Computed values

We ran r²SCAN+rVV10 on SrPbZr2O6 [P4/mmm] and found that its electron band mass is 0.82 m₀. We ran PBE on HfZr3S8 [Amm2] and found that its electron band mass is 0.27 m₀. When a 2D sheet of MgSnS2 (+4% uniaxial strain along the shortest lattice vector, other dimensions fixed) is calculated with r2SCAN, the electron band mass is 0.31 m₀. We ran PBEsol on Cs2Pb2Cl3Br3 [P-4m2] and found that its electron band mass is 0.22 m₀. We ran PBE on GeHfO4 [P-3m1] (P3m1-ordered, unlike-pair fraction 38%) and found that its electron band mass is 0.44 m₀. When C (carbon) [Fd-3m] (pressure: 4 GPa) is calculated with PBE, the electron band mass is 0.40 m₀. As measured, C (diamond, Fd-3m) at ambient pressure has an electron mass of 0.386 m_e (single crystal, conductivity, time-resolved cyclotron resonance). We ran r2SCAN on Mg2Cd4Se3Te3 [P3m1] (uniaxial [11-20] strain of -2.4%, laterally clamped) (remark: doubtful: the differences between the cells may be largely numerical noise or rounding) and found that its electron band mass is 0.15 m₀. We ran PBEsol+D3(BJ) on Al4PAs3 [Pmm2] (+3% biaxial strain in the (001) plane, other dimensions held) (remark: doubtful) and found that its electron band mass is 0.33 m₀. When cubic perovskite STO (+2% biaxial strain parallel to (001), zero out-of-plane strain) is calculated with r2SCAN, the electron band mass is 0.65 m₀. Experiment gives SrTiO3 (Pm-3m) an electron mass of 1.8 mₑ (roughly, a density-of-states mass, at light doping, below 9 K, from the electronic specific heat, on Nb-doped single crystals). When vacancy-ordered double perovskite cesium tin(IV) chloride (uniaxial [001] strain of +2.4%, laterally clamped) is calculated with LDA, the electron band mass is 0.45 m₀. We ran LDA on Sn5MgO6 [P4mm] (+0.75% equibiaxial strain in (001)) and found that its electron band mass is 0.32 m₀. When Y4AsO4Cl [C2/m] is calculated with PBE, the electron band mass is 0.39 m₀. When GeSe [Fm-3m] (on the lattice of SnSe) is calculated with PBEsol (remark: doubtful: the gap is so narrow that the bands may be inverted), the electron band mass is 0.12 m₀. When H2TaNbO6 [R3] is calculated with PBE, the electron band mass is 0.72 m₀. We ran r2SCAN on BiNbO4 [Pnna] (+1.5% shear strain between [100] and [010]) (remark: doubtful) and found that its electron band mass is 1.08 m₀. We ran PBEsol on ZrO2 (zirconium dioxide) [Pbcn] (remark: doubtful: it relaxed to a cell whose proportions differ from the given one's by over 8%) and found that its electron band mass is 0.76 m₀.